DFT results

r2SCAN predicts that YMnAl intermetallic (Amm2) has a volume of 20.1 Å³ per atom.

r2SCAN gives B2 InLa a volume of 31.0 Å³ per atom.

PBE predicts that LiMgSn intermetallic (P-62m) has a volume of 22.2 Å³ per atom.

r2SCAN predicts that Li8Sr2Ga9 intermetallic (R-3m) has a volume of 18.3 Å³ per atom.

In experiments on CsFeF3 (P63/mmc), the volume is 16.31 Å³/atom (diffraction). r²SCAN+U predicts that CsFeF3 (C2/m) has a volume of 16.7 Å³ per atom.

r²SCAN+rVV10 gives Cl2F2Th (C2/m) a volume of 21.1 Å³ per atom.

r²SCAN+rVV10 gives MnGaSb2O6 (P1) a volume of 14.7 Å³ per atom.

r2SCAN predicts that Zr3BeC3 (zirconium beryllium carbide) (R3m) has a volume of 12.0 Å³ per atom.